Calculated properties

According to PBEsol, rhombohedral LuAuSSe (#166) (remark: without LO-TO splitting) has a top zone-centre optical mode of 292 cm^-1. At the AM05 level, Ti3Ga (Pm-3n) shows a V/N of 16 Å³ per atom. In experiments on Ti3Ga (P63/mmc), the volume is 16.54 Å³/atom (diffraction). At the r2SCAN level, In4GaAs3Sb2 (R3m) (at 3 GPa) shows a volume strain ε_V of -5.038 %. At the r2SCAN level, trigonal ordered Ga₀.₂₅Al₀.₇₅As₀.₇₅Sb₀.₂₅ (#156) (remark: without LO-TO splitting) shows a top zone-centre optical mode of 377 cm^-1. According to r2SCAN, rhombohedral Ba₂Co₂Zn (#166) has a V/N of 29 Å³ per atom. At the PET-OMat-S (machine-learned potential) level, rhombohedral Ca₄As₂HI (#166) shows a ΔH_f of -1.1 eV atom⁻¹. At the HSE12 level, tetragonal Sc₃WRu₄ (#123) shows a calculated band gap of 0.0 eV. At the PBEsol level, gallium antimonide (at a pressure of 1.5 GPa) shows an average lattice thermal conductivity at 300 K of 32.10 W/m·K and an average lattice thermal conductivity of the isotopically pure crystal at 300 K of 33.07 W/m·K. As measured, GaSb (cubic, F-43m) at ambient pressure has a thermal conductivity of 0.33 W/(cm K) (300 K). According to r2SCAN, InGa5Sb6 (P3m1) has a V/N of 30 Å³ per atom. According to HSE06, triclinic SnC₂N₂Se₂ (#2) (at the lattice parameters of SnC₂N₂S₂) has a calculated band gap of 2.8 eV. According to r2SCAN+D3(BJ)-ATM, monoclinic YScGa₂N₄ (#12) (at the lattice parameters of YScIn₂N₄) has a lowest ω_opt(Γ) (< 0 if imaginary) of -84.91 cm^-1, a relative permittivity ε_r (electronic contribution, averaged over directions) of 8.831 and a static refractive index n(0) averaged over directions of 2.972. According to r2SCAN+D3(BJ), tetragonal NaAlVO₄ (#82) has a maximum local spin moment of 0.776 μB.